- SrTeO3 [P21/c]: r2SCANh atomic volume 17.0 Å³ per atom; vs experimental value: SrTeO3 (C2): volume 17.89 Å³/atom (295 K, diffraction)
- tetragonal HfI [P4/nmm, #129]: r2SCAN+D4 atomic volume 27.9 Å³ per atom
- hexagonal SrBe4ZrO7 [P6_3mc, #186]: DFT (r2SCAN) atomic volume 9.4 Å³ per atom
- LiBeP [P63mc]: r2SCAN+rVV10 atomic volume 11.9 Å³ per atom; vs experimental value: LiBeP (P4/nmm): volume 13.15 Å³/atom (diffraction)